{"compound": "1T-platinum disulfide", "space_group": "P-3m1, #164", "system": "-1.2% biaxial strain parallel to (0001)", "method": "rev-vdW-DF2", "unit-cell parameter a [angstrom]": 3.544, "unit-cell parameter c [angstrom]": 5.014, "mass density [g/cm^3]": 7.893, "avg. NN distance r_NN [angstrom]": 2.395, "distance from platinum to the closest atom in its first coordination shell [angstrom]": 2.395, "longest Pt–X distance (X = first-shell neighbor) [angstrom]": 2.395, "measured": "unstrained PtS2 (CdI2 type (C6), P-3m1): a = 3.54, c = 5.02 Å; unstrained PtS2 (P-3m1): density = 7.85 g/cm³ (300 K)"}
{"compound": "AuAg2Bi2", "space_group": "Cmce, #64", "system": "at p = 1 GPa", "method": "r2SCAN", "DOS near E_F (about ±0.2 eV) [states/eV per atom]": 0.411}
{"compound": "SnTiS2Te2", "space_group": "Pm, #6", "method": "optB88-vdW", "DOS near E_F (about ±0.2 eV) [states/eV per atom]": 0.360}
{"compound": "HfO2 (hafnium oxide)", "space_group": "P4_2/nmc, #137", "system": "-1% biaxial strain parallel to (110)", "method": "HSE06@PBE", "calculated electronic band gap [eV]": 6.4, "measured": "unstrained HfO2 (P21/c): band gap = 5.9 eV"}
{"compound": "WSe2 (tungsten diselenide)", "system": "sheet, cell parameters taken from WS2", "method": "PBE0@PBE", "calculated direct gap E_g,dir [eV]": 3.396}
{"compound": "Ge5HfN8", "space_group": "I-4", "method": "LDA", "electron effective mass m* [m_e]": 0.25}
{"compound": "Ti2CN", "space_group": "Cmmm, #65", "system": "strained +4.5% in shear between [100] and [010]", "method": "LAK", "calculated electronic band gap [eV]": 0.0}
{"compound": "Pb2HfTiO6", "space_group": "Pmm2, #25", "system": "-1.2% biaxial strain parallel to (100)", "method": "PBE", "remark": "doubtful", "electron effective mass m* [m_e]": 1.12}
{"compound": "ZrSn2Te6", "system": "sheet", "method": "PET-OMat-S (machine-learned potential)", "E_form [eV/atom]": -0.3}
{"compound": "CoNi", "space_group": "P4/mmm, #123", "system": "+1.5% biaxial strain parallel to (001)", "method": "PBEsol", "total magnetic moment per atom [μB per atom]": 1.1, "measured": "unstrained Co0.5Ni0.5 (alloy, Fm-3m): saturation moment per atom = 1.14 μB"}
{"compound": "SiC (silicon carbide)", "space_group": "C2/c, #15", "method": "GFN1-xTB (tight binding)", "volume [A^3/atom]": 11, "measured": "SiC (R3m): volume = 10.36 Å³/atom (diffraction)"}
{"compound": "SrHg2Si2", "space_group": "I4/mmm, #139", "method": "r2SCAN", "E_form [eV/atom]": -0.2}